Crystal	Space group	System	Theory	V/N [Å3/atom]	expt.
MgY2S4	P-6m2, No. 187	-	LDA	26.6	-
B2 HfPt	Pm-3m, No. 221	-	PBEsol	17.8	volume 16.85 Å³/atom (diffraction)
PtOS	P4/nmm, No. 129	-	PBEsol	12.4	-
MgPb	Pmma, No. 51	under biaxial strain of +1.5% in the (001) plane	PBEsol	25.7	-